Simulation summary

compound & space group & case & lab value & method & remark & calculated band gap [eV] \\
\hline
hexagonal Rb3Sb & P63/mmc & -4.5% uniaxial strain along [1-100] & Rb3Sb (cubic): band gap = 1.0 eV (p-type photocathode) & r2SCAN & - & 0.42 \\
YInGa4Al2N8 & Pm & +2.4% uniaxial strain along [100] & - & LDA & - & 1.46 \\
BaSr2Ti3O9 & P-3m1 & +2.25% biaxial strain in the (0001) plane & - & r2SCAN & - & 1.99 \\
Hf5SiN8 & R-3m & - & - & HSE06@PBE & - & 2.18 \\
MnHg2Te3 & Cm & +3% shear strain between [010] and [001] & - & PBE & doubtful: the gap is so narrow that the bands may be crossed or inverted & 0.13 \\
Sc3InN4 & C2/m & +1.5% uniaxial strain along [001] & - & PBE0 & - & 2.52 \\
Sc2GaAlN4 & Cm & -4.5% biaxial strain in the (001) plane, other dimensions held & - & PW91 & - & 0.98 \\
MnFe2Pt & Pmm2 & -1.5% uniaxial strain along [010] & - & LDA & - & 0.00 \\
rhombohedral Ba2BiTaO6 & - & - & Ba2BiTaO6 (R-3): band gap = 3.2 eV (film, 40 nm, optical absorption) & HSE06@PBE & - & 3.79 \\
CdI2-type NiO2 & - & +0.5% biaxial strain in the (0001) plane & - & PBE+D3(BJ) & - & 0.76 \\
Ga5AsSb4 & I-4m2 & - & GaAs0.2Sb0.8 (alloy, F-43m): band gap = 0.68 eV (polycrystal, 300 K, optical) & PBEsol & - & 0.00 \\
KLaTi2O6 & Amm2 & -1% biaxial strain in the (001) plane & - & PBEsol+U & - & 2.15 \\
MgZn3O4 & P3m1 & +0.5% biaxial strain in the (0001) plane & Mg0.25Zn0.75O (alloy, wurtzite, P63mc): band gap = 3.8 eV (film, 300 K, optical absorption) & PBEsol & - & 1.15 \\
Ga4As3P & Pmm2 & - & Ga4As3P (alloy, F-43m): band gap = 1.72 eV (film, photoluminescence) & PBE & - & 0.85 \\
BiSb3Se3Te3 & R3m & - & - & B3LYP & - & 0.94 \\
AgFeO2 & R-3m & - & optical gap = 1.82 eV (3-layer polytype, powder, diffuse reflectance) & LAK & - & 0.00 \\
MgFBr & P63/mmc & +2.4% uniaxial strain along [1-100], other dimensions held & - & HSE06 & - & 5.05 \\
Ge2BiSbS5 & Cm & -1% uniaxial strain along [001] & - & HSE06@PBE & - & 0.65 \\
Sc3AlSi & Pm-3m & - & - & HSE06 & - & 0.00 \\
SrHfSi3O9 & P-6c2 & on the lattice of BaHfSi3O9 & - & HSE06@PBE & - & 6.29 \\
HfZrSi2O8 & I-4m2 & - & - & r2SCAN & - & 5.39 \\
β-WB & - & +1.5% uniaxial strain along [001], other dimensions held & unstrained WB (β, orthorhombic Bf CrB-type, Cmcm): band gap = 0 eV (metallic, no gap) & r2SCAN & - & 0.00 \\
3C-AlN & - & - & band gap = 5.34 eV (zincblende) & rVV10 & - & 3.44 \\
GeBi2Te4 & - & two-dimensional crystal, +2% biaxial strain in its plane & - & HSEsol & - & 0.53 \\